{"formula": "tetragonal Ca2IrZnC", "sg": "P4/mmm", "xc": "SOGGA", "E_form [eV/atom]": -0.17}
{"formula": "PbBi2SnO6", "sg": "R3", "xc": "MACE-MPA-0+D3(BJ) (machine-learned potential)", "E_form [eV/atom]": -1.50}
{"formula": "tetragonal ordered K0.5Na1.5Te", "sg": "P-4m2", "xc": "AM05", "remark": "without LO-TO splitting", "maximum zone-center phonon frequency (no LO-TO splitting) [cm-1]": 193}
{"formula": "cubic LuPd2Sn", "sg": "Fm-3m", "case": "fixed ScPd2Sn cell", "xc": "HSE06", "density of states within about 0.2 eV of the Fermi energy [states/eV per atom]": 0.333, "mean magnitude of the group velocity on the Fermi surface [10⁵ m/s]": 7.275}
{"formula": "L12 MnNi3", "sg": "Pm-3m", "case": "uniaxial strain ∥ [001]: +2%, transverse dimensions constant", "xc": "HISS", "remark": "doubtful: the run may have ended in a false, metastable or unconverged electronic or spin state", "net magnetic moment μ [μB per atom]": 1.50, "experimental value": "unstrained MnNi3 (Cu3Au type (L1_2), Pm-3m): saturation moment per atom 1.02 μB"}
{"formula": "tetragonal Al2Pt", "sg": "I4/mcm", "case": "fixed Al2Cu cell", "xc": "HSE06", "density of states within about 0.4 eV of the Fermi energy [states/eV per atom]": 0.274}
{"formula": "Li6AsBi", "sg": "P-6m2", "xc": "PBEsol", "remark": "without LO-TO splitting", "maximum zone-center phonon frequency (no LO-TO splitting) [cm-1]": 458}
{"formula": "delafossite CuAlO2", "sg": "R-3m", "case": "+3% biaxial strain in the (10-10) plane", "xc": "PBEsol", "remark": "without LO-TO splitting", "maximum zone-center phonon frequency (no LO-TO splitting) [cm-1]": 690, "experimental value": "unstrained CuAlO2 (rhombohedral delafossite, R-3m): highest zone-centre phonon 767.2 cm⁻¹ (Raman spectroscopy)"}